1. trigonal Cd$_6$Te$_5$Se (space group No. 157): PBE+D3 hole conductivity effective mass (directional harmonic mean) 0.160 m₀
2. rhombohedral PbSnCTe (space group No. 160): revTPSS theoretical energy band gap 0.00 eV
3. rhombohedral YInN$_2$ (space group No. 166): DFT-PBE mean atomic volume 14.0 Å³ per atom
4. monoclinic In$_3$PAs$_2$ (space group No. 5), C2 atomic arrangement with 56% mixed pairs: DFT-PBE mean atomic volume 28.8 Å³ per atom
5. monoclinic Ge$_2$BiSb$_3$Te$_8$ (space group No. 6), [100]–[010] shear strain: +2.25%: DFT-PBEsol strain energy 1.301 meV/atom, shear stress 0.569 GPa
6. TmNiSn4 (space group Cmmm): DFT-PBE E$_{form}$ -0.32 eV/atom
7. orthorhombic MoB$_4$ (space group No. 71), (001) biaxial strain, ε$_∥$ = +2%, ε$_⊥$ = 0: DFT-PBEsol DOS within ~0.2 eV of E$_F$ 0.093 states/eV per atom, strain energy 13.41 meV/atom, average in-plane normal stress (+ tensile, − compressive) 12.34 GPa
8. tetragonal Cu$_2$AlGaS$_4$ (space group No. 82): DFT (LDA) E$_{form}$ -0.86 eV/atom
9. GaSe, free-standing 2D crystal, ε$_{biax}$ = +4% in plane: DFT (LDA) strain energy 26.58 meV/atom, average in-plane stress (tensile positive) 3.266 N/m
10. orthorhombic Sr$_4$ZrTi$_3$O$_{12}$ (space group No. 47): rigid-ion Morse (force field) mean atomic volume 12.7 Å³ per atom
11. CsCl-type TiPt, at 9 GPa: EAM (force field) (remark: without LO-TO splitting) highest-frequency Γ mode without LO–TO splitting 220 cm-1
12. trigonal Na$_2$Al$_2$SSe$_3$ (space group No. 156): PET-OMAD-S+D3(BJ) (machine-learned potential) mean atomic volume 23.4 Å³ per atom
13. MnTeO3 (space group Pnma): DFT-r2SCAN net magnetization 0.00 μB/atom
14. SnPbGe2 (space group P-4m2): RPBE mean atomic volume 32.6 Å³ per atom
15. rhombohedral AgBiAsI (space group No. 160): MACE-MPA-0+D3(BJ) (machine-learned potential) E$_{form}$ -0.17 eV/atom
16. rhombohedral In$_2$NBr (space group No. 160): PBE+D3(BJ) calculated density 5.654 g/cm³, average nearest-neighbor distance 2.544 Å, unit-cell parameter a 3.618 Å, lattice constant c 25.14 Å, mean distance d$_{avg}$ of the 4 nearest atoms from the Br site 2.973 Å
17. O3-NaNiO$_2$ (space group No. 166): DFT-PBE net magnetization 0.25 μB/atom
18. orthorhombic Co$_2$PtNi (space group No. 65): PET-OMat-S (machine-learned potential) min. optical phonon freq. at Γ (imag. as negative) 76.70 cm-1
19. orthorhombic BaZrS$_3$ (space group No. 62), in the BaZrSe$_3$ lattice: rVV10 theoretical energy band gap 0.93 eV [measured: unstrained BaZrS3 (Pnma): band gap 1.88 eV (powder, diffuse reflectance)]
20. CuZr (space group Cmcm): DFT-r2SCAN (remark: doubtful) average v$_F$ 2.485 10⁵ m/s
21. rhombohedral Ti$_2$NbTa$_2$C$_5$ (space group No. 160): DFT-PBEsol unit-cell parameter a 3.107 Å, lattice constant c 37.96 Å, calculated density 9.583 g/cm³, average nearest-neighbor distance 2.189 Å, distance from carbon to the closest atom in its first coordination shell 2.164 Å, longest C–X distance (X = first-shell neighbor) 2.218 Å
22. tetragonal RuMo$_4$ (space group No. 139), at 3 GPa: LAK theoretical energy band gap 0.00 eV
23. TaNbCo3Cu3 (space group P-6m2), -1.2% biaxial strain in the (11-20) plane: MACE-MPA-0 (machine-learned potential) strain energy 3.684 meV/atom, average in-plane normal stress (+ tensile, − compressive) -3.900 GPa
24. HfTiTe4 (space group Cmmm): TPSS (remark: doubtful: it includes the strain energy of another functional's geometry) E$_{form}$ -0.63 eV/atom